Computed values

1. SrCaZr2O6 (space group Imm2, #44): SevenNet-0+D3(BJ) (machine-learned potential) total energy with respect to the P4/mmm structure -115.5 meV/atom
2. cubic SrTiO3, (110)-plane biaxial strain: +1.6%: PET-OMAD-S (machine-learned potential) atomic volume 12.0 Å^3/atom [experiment: unstrained SrTiO3 (Pm-3m): volume = 11.91 Å³/atom (diffraction)]